Calculated properties

HSE06 hybrid DFT gives intermetallic Ag5Sn in P-62m (-2% (0001) biaxial strain) a V/N of 18.1 Å3/atom.

PET-MAD-S 1.6 (machine-learned potential) predicts that Sr2CuO3 (strontium copper oxide) in Immm (uniaxially strained by -1% along [001]) has a V/N of 14.4 Å3/atom. Experiment gives unstrained Sr2CuO3 (Immm) a volume of 14.54 Å³/atom (diffraction).

rev-vdW-DF2 gives intermetallic WPd3 in I4/mmm a V/N of 14.9 Å3/atom.

PET-OMat-S (machine-learned potential) gives CdZn2S2Se in I-4m2 (at 3 GPa) a V/N of 22.2 Å3/atom.